DFT results

HISS run on NiSn2F6 [P-3], two-dimensional structure, 1 layer finished: E_vac − E_CBM = 2.45 eV
DFT (r2SCAN) run on Ag7Au2 [P-62m], Pt substitutional on Ag (Pt_Ag) (11-fold site), 1 in 21 finished: unit-cell edge length a = 8.024 Å, cell length c = 2.813 Å, mean dopant-site bond length (CN = 11) = 2.823 Å, per-atom volume change ΔV/V_0 = -0.454 %
vdW-DF2 run on ZnPd5Hf [P4/mmm] finished: average DOS within approximately ±0.4 eV of the Fermi level = 0.431 states/eV per atom
DFT (r2SCAN) run on In10NiLa2 [I4/mmm], neutral In on the La site (In_La), 26-atom cell finished: average displacement of first-nearest-neighbor atoms away from the defect site = -0.002 Å, maximum host-atom displacement = 0.094 Å
DFT (PBEsol) run on GeO2, (001) film, about 10 Å thick finished: computed electronic band gap = 2.55 eV
r2SCAN+D3(BJ) run on vanadium trichloride [P-31m], neutral Cl vacancy (Vac_Cl), 24-atom cell finished: computed width of the largest electronic gap close to E_F = 0.457 eV, computed E_gap (HOMO-LUMO) = 0.000 eV; vs measured: VCl3 (R-3): band gap 2.08 eV (film, 1 layer, 4.3 K, scanning tunnelling spectroscopy)
DFT (r2SCAN) run on In2AuPd [Fm-3m], (110) slab, 11.7 Å film finished: workfunction = 4.40 eV
hybrid DFT (HSE06) run on PdTl2ClBr3 [Amm2], (010) slab, 10.1 Å film finished: avg. NN distance r_NN = 2.628 Å, distance between the top and bottom atomic planes of the slab = 10.19 Å, minimum atomic pair distance r_min = 2.338 Å
hybrid DFT (HSE06) run on In4PdPt2 [R-3m], (10-11) slab, 10.8 Å film (remark: doubtful: it includes the strain energy of another functional's geometry) finished: surface energy σ = 0.75 J m-2
PET-OMat-S (machine-learned potential) run on MgZrPdZn [F-43m], (110) surface, 4.6 Å film finished: surface energy σ = 1.27 J m-2
hybrid DFT (HSE06) run on Ga2Pd2PtRh, (110) surface slab, about 7 Å thick (on the ordered crystal's own axes), with In for the outermost Ga finished: computed electronic band gap = 0.00 eV
SevenNet-0 (machine-learned potential) run on disilicon carbide [Cm], N substitutional on C (N_C) (site 1 of 4), 1 in 12 (remark: doubtful: it relaxed to a cell whose proportions differ from the given one's by over 8%) finished: substitution energy = -0.27 eV
DFT (r2SCAN) run on AgW [Cmme], (100) slab, 4.7 Å film finished: avg. NN distance r_NN = 2.685 Å, distance between the top and bottom atomic planes of the slab = 3.506 Å, minimum atomic pair distance r_min = 2.534 Å
hybrid DFT (HSE06) run on strontium oxyorthosilicate [P4/ncc], Ir substitutional on Sr (Ir_Sr) (6-fold site), 1 in 12 (remark: doubtful: differences from other cells or methods may come from unequal k-meshes, smearings or other settings) finished: maximum spin magnetic moment on a single atom = 0.655 μ_B
mTASK run on TiSi2C3 [Imm2], (100) slab, 9.4 Å film finished: E_vac − E_CBM = 2.96 eV
HSE06+D3(BJ) run on ZrSn4S2Se8 [P3m1] finished: computed width of the largest electronic gap close to E_F = 1.189 eV, computed E_gap (HOMO-LUMO) = 1.189 eV
hybrid DFT (HSE06) run on MnFeS3 [P21/m], (100) surface, 11.1 Å film finished: magnetic moment per atom = 0.80 Bohr magnetons per atom
DFT (r2SCAN) run on TiZr2HfN4 [P-6m2] finished: unit-cell edge length a = 3.117 Å, cell length c = 10.77 Å
DFT-LDA run on Al11Sr3 [C2/m], Ge substitutional on Al (Ge_Al) (12-fold site), 1 in 22 (remark: doubtful: the cells may differ in a second way, such as a distortion that only some of them made, so their differences needn't come from the stated change) finished: average DOS within approximately ±0.4 eV of the Fermi level = 0.329 states/eV per atom
rVV10 run on CoAsO4 [C2/m], two-dimensional structure, 4 layers (remark: doubtful) finished: hole effective mass (harmonic mean over directions) = 3.572 m_0
hybrid DFT (HSE06) run on CoFeLa2O6 [R-3], (11-20) slab, 5.4 Å film finished: computed electronic band gap = 2.37 eV
MS-B86bl run on AlRh2Mg [P4/mmm] finished: average DOS within approximately ±0.4 eV of the Fermi level = 0.297 states/eV per atom
r2SCAN+SOC run on AlInSc4 [Amm2] finished: average DOS within approximately ±0.4 eV of the Fermi level = 1.075 states/eV per atom
DFT (r2SCAN) run on Al3CuNi, (11-20) surface slab, about 8 Å thick, with Mg for the outermost Al finished: workfunction = 3.47 eV
DFT-LDA run on Cs4IrS3O [P1] (remark: not the ground state; doubtful: the smearing may have much effect on the result) finished: magnetic moment per atom = 0.24 Bohr magnetons per atom
N12-SX run on AgK4Cl5 [I4], (100) slab, 19.1 Å film finished: computed electronic band gap = 4.26 eV
r2SCAN+SOC run on Ga6ScMg [P4/mmm] finished: average DOS within approximately ±0.4 eV of the Fermi level = 0.373 states/eV per atom
MACE-MPA-0 (machine-learned potential) run on pentavanadium octasulfide [C2/m], In substitutional on vanadium (In_V) (site 3 of 3), 1 in 10 finished: substitution energy = 2.31 eV
HISS run on GaNa4I5 [C2/m] finished: computed minimum vertical band gap = 4.278 eV
DFT (PBEsol) run on Al2B3As3Sb2 [C2], Sn substitutional on Al (Sn_Al) (site 2 of 2), 1 in 10 (remark: doubtful: it relaxed to a cell whose proportions differ from the given one's by over 8%) finished: substitution energy = 1.55 eV
TASK run on molybdenum(IV) oxide [Fm-3m], (110) slab, 8.7 Å film finished: maximum spin magnetic moment on a single atom = 1.955 μ_B
DFT-LDA run on Bi2O3 [Pbcn], (010) surface, 10.4 Å film (remark: doubtful: it includes the strain energy of another functional's geometry) finished: surface energy σ = 0.37 J m-2